Calculated properties

crystal; symmetry; system; theory; result; experiment
monoclinic ZrO2; P21/c; -; DFT-r2SCAN; mean atomic volume 11.8 Å³/atom; volume 11.72 Å³/atom (diffraction)
orthorhombic CTe₂Ti₂; Fmmm; -; rev-vdW-DF2; density of electronic states g(E) within roughly 0.4 eV on either side of the Fermi level 0.638 states/eV per atom; -
(010) orthorhombic Mo₂Ta₃W surface; Amm2; 6.4 Å slab; DFT-PBEsol; γ_surf 3.68 J/m2; -
(112̄0) trigonal F₆HfLi₂ surface; P3̄1m; 10.1 Å slab; WC; ionization potential 7.41 eV; -